In the lab, BN (hexagonal (layered), P63/mmc) shows a smallest direct gap of 6.42 eV (film, 300 K, photocurrent excitation spectroscopy). With DD-r2SCANH, we obtain for boron nitride (BN) (F-43m) ((110) in-plane biaxial strain of +0.8%) a calculated lowest direct bandgap of 11.18 eV.

When MoGe2 (Pnma) is measured, the volume is 15.65 Å³/atom (diffraction). Calculations on C11b molybdenum digermanide with SCAN yield an average volume per atom of 15 Å3/atom.

With MACE-MPA-0 (machine-learned potential), we obtain for barium zirconium sulfide (BaZrS3) (R-3c) (remark: without LO-TO splitting) a highest phonon wavenumber at q = 0 (without LO–TO splitting) of 407 cm^-1.

Calculations on AuRbCs2C4N4 (Cc) with GGA-PBEsol yield an average volume per atom of 24 Å3/atom.

Calculations on CdSnS2 (Amm2) with rVV10 yield a lowest zone-center optical phonon frequency (negative if imaginary) of 35.64 cm^-1.

Calculations on Ta3NbW2 (P4/mmm) with r2SCAN+SOC yield a calculated band gap Eg of 0.0 eV.

With r2SCAN meta-GGA, we obtain for In2AuAg5 (I4/mmm) a density of electronic states g(E) within roughly 0.2 eV on either side of the Fermi level of 0.294 states/eV per atom.

With r2SCAN meta-GGA, we obtain for In2Ga2AlAs5 (I-4m2) (remark: without LO-TO splitting) a highest phonon wavenumber at q = 0 (without LO–TO splitting) of 366 cm^-1.

Calculations on Si4C3Ge (I-42m) (ε_[001] = -0.8%, uniaxial) with DFT-LDA yield a calculated lowest direct bandgap of 0.173 eV.

Calculations on GaAlTa8Ge2 (P422) with rSCAN yield a density of electronic states g(E) within roughly 0.4 eV on either side of the Fermi level of 0.548 states/eV per atom.

Calculations on Al3BN4 (P-43m) with GGA-PBEsol yield a static k value of 10.

With HSE06 hybrid DFT, we obtain for Ta2MoCB2 (Pm) a calculated band gap Eg of 0.0 eV.

With GGA-PBEsol, we obtain for AgAlSe2 (P3m1) (-0.75% uniaxial strain along [1-100]) a ΔE vs. the undeformed cell of 0.314 meV/atom and an axial stress under uniaxial loading (tensile positive) of -0.628 GPa.

Calculations on SnHf2SSe5 (Cm) (ε_[010] = +3%, uniaxial) with PET-OMat-S+D3(BJ) (machine-learned potential) yield an average volume per atom of 25 Å3/atom.

With HSE06 hybrid DFT, we obtain for Mg2AsP7 (P1) a calculated band gap Eg of 1.1 eV.

With BEEF-vdW, we obtain for Ti3S2Te4 (P3m1) (at 4 gigapascals) (remark: doubtful: the average over energy may be far from the value at the Fermi level itself, and can even change the other way) a density of electronic states g(E) within roughly 0.2 eV on either side of the Fermi level of 0.471 states/eV per atom.

Calculations on Ni3Co (I4/mmm) with r2SCAN meta-GGA yield an average volume per atom of 11 Å3/atom.

With HSE06 hybrid DFT, we obtain for ZrPbP2O8 (P-3m1) (lattice fixed to that of BaZrP2O8) a ⟨dNN⟩ of 1.694 Å and an avg. NN distance at the Pb site (12 neighbors) of 3.018 Å.

Calculations on Sr2MgAlIn2 (Cm) (+0.75% uniaxial strain along [010]) with MS-PBEl yield a density of electronic states g(E) within roughly 0.2 eV on either side of the Fermi level of 0.409 states/eV per atom, a ΔE vs. the undeformed cell of 0.276 meV/atom and an axial stress under uniaxial loading (tensile positive) of 0.430 GPa.

With GGA-PBEsol, we obtain for Pb2In2O5 (P4/mmm) (on the lattice of Ba2In2O5) a lowest zone-center optical phonon frequency (negative if imaginary) of -161.9 cm^-1.

With SevenNet-l3i5 (machine-learned potential), we obtain for TaCa2RbO5 (Immm) a Hill-averaged shear modulus GH of 56.82 GPa, an E_VRH of 145.3 GPa, a Poisson's ratio (Hill) of 0.279, a polycrystalline P-wave velocity of 5.957 km s⁻¹, a vt (polycrystal) of 3.298 km s⁻¹ and a θD from elastic constants of 442.9 K.

With GGA-PBEsol, we obtain for In2Rh (Fm-3m) a B0 of 108 GPa.

Calculations on half-Heusler MgAuSn (F-43m) with HSE06 hybrid DFT (remark: doubtful: it includes the strain energy of another functional's geometry) yield a heat of formation of -0.4 eV atom⁻¹.

With DFT-LDA, we obtain for SiGe3 (R3m) an average volume per atom of 21 Å3/atom.